First-principles data

trigonal TiCoNiSi$_{6}$ (P3m1), uniaxially strained by +2% along [1-100] | r2SCAN (remark: doubtful: the average over energy may be far from the value at the Fermi level itself, and can even change the other way) | near-Fermi-level density of states (DOS, window half-width ≈ 0.2 eV): 0.229 states/eV per atom
rhombohedral In$_{5}$Bi$_{3}$ (R3m) | PBE+D3 | near-Fermi-level density of states (DOS, window half-width ≈ 0.2 eV): 0.487 states/eV per atom
cubic GeSe (F-43m) | rev-vdW-DF2 | near-Fermi-level density of states (DOS, window half-width ≈ 0.2 eV): 0.199 states/eV per atom | ⟨v$_{F}$⟩: 3.660 10⁵ m/s | relative energy (rocksalt phase = 0): 301.4 meV atom⁻¹
trigonal SnSi$_{2}$CGe$_{2}$ (P3m1) | PBEsol (remark: doubtful: the cell's symmetry or starting geometry may have kept it from a lower structure) | near-Fermi-level density of states (DOS, window half-width ≈ 0.2 eV): 0.277 states/eV per atom
orthorhombic Ir$_{3}$Ru$_{2}$PtSi$_{3}$ (Amm2) | PBEsol | near-Fermi-level density of states (DOS, window half-width ≈ 0.2 eV): 0.772 states/eV per atom
fcc LaH$_{3}$, uniaxially strained by +1% along [110] | revPBE (remark: doubtful) | near-Fermi-level density of states (DOS, window half-width ≈ 0.2 eV): 0.020 states/eV per atom
WMo (Cmmm) | r2SCAN | near-Fermi-level density of states (DOS, window half-width ≈ 0.2 eV): 0.477 states/eV per atom | ⟨v$_{F}$⟩: 8.549 10⁵ m/s
orthorhombic MnFePt$_{2}$ (Pmmm) | PBE (remark: not the ground state; doubtful) | near-Fermi-level density of states (DOS, window half-width ≈ 0.2 eV): 0.826 states/eV per atom
tetragonal Ga$_{4}$N$_{3}$Bi (P-4m2) | revPBE | near-Fermi-level density of states (DOS, window half-width ≈ 0.2 eV): 0.272 states/eV per atom
tetragonal La$_{2}$FeCoSi$_{2}$ (P-4m2), biaxial ε$_{∥}$ = -1.5%, (100) plane | PBE | near-Fermi-level density of states (DOS, window half-width ≈ 0.2 eV): 0.510 states/eV per atom
hexagonal TaNb$_{2}$P$_{3}$ (P-6m2) | PBEsol | near-Fermi-level density of states (DOS, window half-width ≈ 0.2 eV): 0.203 states/eV per atom
Ca2Au2Pb (P4/mbm), +2% uniaxial strain along [110], other dimensions held | PBEsol | near-Fermi-level density of states (DOS, window half-width ≈ 0.2 eV): 0.422 states/eV per atom
SnTiSe3Te, sheet | WC | near-Fermi-level density of states (DOS, window half-width ≈ 0.2 eV): 0.287 states/eV per atom
rhombohedral Hf$_{4}$TiCN$_{4}$ (R3m) | PBE | near-Fermi-level density of states (DOS, window half-width ≈ 0.2 eV): 0.302 states/eV per atom
tetragonal CaYPS (P4/mmm), biaxial ε$_{∥}$ = -2.4%, (100) plane | TPSS | near-Fermi-level density of states (DOS, window half-width ≈ 0.2 eV): 0.025 states/eV per atom | E$_{strained}$ − E$_{unstrained}$: 13.17 meV atom⁻¹ | half-trace of the in-plane stress tensor (compression negative): -3.890 GPa
rhombohedral TaRu (R-3m) | PBEsol | near-Fermi-level density of states (DOS, window half-width ≈ 0.2 eV): 1.177 states/eV per atom | ⟨v$_{F}$⟩: 4.322 10⁵ m/s
rhombohedral MnCo$_{3}$ (R-3m) | PBEsol | near-Fermi-level density of states (DOS, window half-width ≈ 0.2 eV): 1.268 states/eV per atom | ⟨v$_{F}$⟩: 2.637 10⁵ m/s | spin polarization around the Fermi energy: -39.65 % | maximum local spin moment: 2.609 Bohr magnetons [measured: Co0.75Mn0.25 (alloy, Fm-3m): ordered moment = 0.6 μB (for Co, average moment)]
Nb1 Te4 W1, two-dimensional crystal | PBE | near-Fermi-level density of states (DOS, window half-width ≈ 0.2 eV): 0.666 states/eV per atom
hexagonal LiRu$_{3}$Si$_{2}$ (P6/mmm) | PBEsol | near-Fermi-level density of states (DOS, window half-width ≈ 0.2 eV): 1.057 states/eV per atom | spin polarization around the Fermi energy: 3.78 % | maximum local spin moment: 0.367 Bohr magnetons
orthorhombic MgSnH$_{3}$ (Cmcm), in the MgTiH$_{3}$ lattice | PBEsol | near-Fermi-level density of states (DOS, window half-width ≈ 0.2 eV): 0.222 states/eV per atom
Ta$_{3}$Se$_{2}$S$_{4}$, isolated sheet, in the Mo$_{3}$Se$_{2}$S$_{4}$ lattice | PBEsol | near-Fermi-level density of states (DOS, window half-width ≈ 0.2 eV): 0.769 states/eV per atom
hexagonal TiCo (P-6m2) | PBE | near-Fermi-level density of states (DOS, window half-width ≈ 0.2 eV): 1.394 states/eV per atom | ⟨v$_{F}$⟩: 2.176 10⁵ m/s
trigonal FePd (P3m1) | PBEsol | near-Fermi-level density of states (DOS, window half-width ≈ 0.2 eV): 1.037 states/eV per atom | ⟨v$_{F}$⟩: 2.777 10⁵ m/s | spin polarization around the Fermi energy: -68.17 % | maximum local spin moment: 2.809 Bohr magnetons [measured: FePd (CuAu type, P4/mmm): ordered moment = 2.9 μB (for Fe, ordered state)]
tetragonal HfPtS$_{4}$ (P-4m2) | PBEsol | near-Fermi-level density of states (DOS, window half-width ≈ 0.2 eV): 0.505 states/eV per atom
orthorhombic NbTi$_{3}$C$_{2}$Si$_{2}$ (Pmm2), (010) plane strained biaxially by +1%, remaining dimensions unchanged | optB88-vdW | near-Fermi-level density of states (DOS, window half-width ≈ 0.2 eV): 0.722 states/eV per atom | E$_{strained}$ − E$_{unstrained}$: 3.095 meV atom⁻¹ | half-trace of the in-plane stress tensor (compression negative): 3.184 GPa
tetragonal NaScRu$_{2}$O$_{6}$ (I-42m) | optB86b-vdW | near-Fermi-level density of states (DOS, window half-width ≈ 0.2 eV): 0.630 states/eV per atom
Ta$_{3}$TiSe$_{8}$, isolated sheet | LDA | near-Fermi-level density of states (DOS, window half-width ≈ 0.2 eV): 0.432 states/eV per atom
orthorhombic ordered PtGe$_{0.5}$Si$_{0.5}$ (Pmc2$_{1}$) | r2SCAN | near-Fermi-level density of states (DOS, window half-width ≈ 0.2 eV): 0.219 states/eV per atom
tetragonal Sr$_{2}$IrO$_{4}$ (I4/mmm), at 6 GPa | r2SCAN+rVV10 | near-Fermi-level density of states (DOS, window half-width ≈ 0.2 eV): 0.502 states/eV per atom
trigonal PbGe$_{2}$SnTe$_{5}$ (P3m1), biaxial ε$_{∥}$ = +1%, (0001) plane | PBE | near-Fermi-level density of states (DOS, window half-width ≈ 0.2 eV): 0.481 states/eV per atom
hexagonal Hf$_{7}$V (P-6m2), in the Ti$_{7}$V lattice | BLYP | near-Fermi-level density of states (DOS, window half-width ≈ 0.2 eV): 0.889 states/eV per atom | spin polarization around the Fermi energy: 10.52 % | maximum local spin moment: 0.819 Bohr magnetons
hexagonal close-packed Al | r2SCAN | near-Fermi-level density of states (DOS, window half-width ≈ 0.2 eV): 0.381 states/eV per atom | ⟨v$_{F}$⟩: 15.35 10⁵ m/s